Simulation summary

LiSbVO4 (P4322) by PBE+U => formation energy -2.07 eV/atom
Zr2Co12As7 (P-6) by PBE => formation energy -0.41 eV/atom
Fe3SO6 (R3) by r²SCAN => formation energy -1.24 eV/atom
6H-SiC (P63mc), started as P63mc (form 2) by r²SCAN (remark: doubtful: it includes the strain energy of another functional's geometry) => formation energy -0.35 eV/atom; vs experiment: formation enthalpy = -65.2 kJ/mol (6H, 298 K)
YScGaN3 (Cmmm) by PBEsol => formation energy -1.25 eV/atom
SbNbS4 (I-4) by MACE-MPA-0 (machine-learned potential) => formation energy -0.41 eV/atom
MoCSi (I4mm) by WC (remark: doubtful: it includes the strain energy of another functional's geometry) => formation energy 0.34 eV/atom
cubic PbHfO3 (Pm-3m), initial space group: Pm-3m by PBE => formation energy -2.53 eV/atom
Hf3Nb (Pmm2) by PBEsol => formation energy 0.09 eV/atom
GeBiSb3Te7 (P3m1) by r²SCAN (remark: doubtful: it includes the strain energy of another functional's geometry) => formation energy -0.14 eV/atom
LiCuCoF6 (Cmm2) by PBE+U => formation energy -2.30 eV/atom
FeCo2Pt (Fm-3m) by PBE => formation energy 0.02 eV/atom
SiSe2 (I-42d) by PET-OMat-S (machine-learned potential) (remark: doubtful: it includes the strain energy of another functional's geometry) => formation energy -0.40 eV/atom; vs experiment: SiSe2 (Ibam): formation enthalpy = -180 kJ/mol (298 K, thermochemical tables)
In2Al2SbPAs2 (P1), P1-type order, 67% pairs of dissimilar atoms by r²SCAN+D3(BJ) (remark: doubtful: it includes the strain energy of another functional's geometry) => formation energy -0.40 eV/atom
W3MoO12 (Amm2) by PBE (remark: doubtful: it includes the strain energy of another functional's geometry) => formation energy -2.08 eV/atom
α-quartz GeO2 (P3221) by PBEsol => formation energy -1.62 eV/atom; vs experiment: formation enthalpy = -131.7 kcal/mol, or -1.904 eV/atom (quartz type)
Mg2GeSnO6 (Cc) by r²SCAN => formation energy -2.22 eV/atom
TiNbAl6 (C2/m) by RPBE (remark: doubtful: it includes the strain energy of another functional's geometry) => formation energy -0.40 eV/atom
TiHfC2 (R3m) by LDA => formation energy -0.17 eV/atom
Ga2AlP3 (Cc) by LDA (remark: doubtful: it includes the strain energy of another functional's geometry) => formation energy -0.49 eV/atom
Al2TaBiO8 (P2) by PBEsol => formation energy -2.41 eV/atom
CsLiCuF4 (P4/mmm) by r²SCAN (remark: doubtful: it includes the strain energy of another functional's geometry) => formation energy -2.41 eV/atom
WReSe3Te (P3m1) by LDA+SOC (remark: doubtful: it includes the strain energy of another functional's geometry) => formation energy -0.25 eV/atom
orthorhombic PbF2 by PBEsol => formation energy -2.31 eV/atom; vs experiment: formation enthalpy = -664 kJ/mol, or -2.294 eV/atom (orthorhombic)